* Hg4CdTeSe4 in I-4m2: HSE06 mean atomic volume 30.5 A^3/atom
* Ti3GaO in Pm-3m: r²SCAN+rVV10 mean atomic volume 13.7 A^3/atom
* LiBaSbS3 in Pbam: r²SCAN mean atomic volume 26.7 A^3/atom [measured: volume 25.98 Å³/atom (293 K, diffraction)]
* InSiS3 in P-31m: optB86b-vdW mean atomic volume 21.9 A^3/atom
* CFC-13 in Cmc21: rev-vdW-DF2 mean atomic volume 16.5 A^3/atom
* AgInSiSe4 in I-4: r²SCAN+rVV10 mean atomic volume 25.4 A^3/atom
* bismuth tetroxide in C2/c: r²SCAN+rVV10 mean atomic volume 14.0 A^3/atom [measured: volume 13.98 Å³/atom (diffraction)]
* Zn2SiTe4 in I-42m: r²SCAN+rVV10 mean atomic volume 29.8 A^3/atom
* Au2InGe in Pmmn: r²SCAN mean atomic volume 20.7 A^3/atom
* Sc10As3Te3 in P-62m: PBEsol mean atomic volume 20.3 A^3/atom
* Cu2Ga2SeS3 in C2: r²SCAN mean atomic volume 19.3 A^3/atom
* Sb2AsTe in R-3m: r²SCAN+rVV10 mean atomic volume 27.3 A^3/atom